Benchmark for gamma-brass Ag9In4

Density: expt.: 9.9 g/cm³ (Al4Cu9 type) | calculated: r2SCAN 9.71 g/cm³
Lattice constant a: expt.: 9.922 Å (diffraction) | calculated: r2SCAN 9.932 Å
Volume: expt.: 18.78 Å³/atom (diffraction) | calculated: r2SCAN 18.81 Å³/atom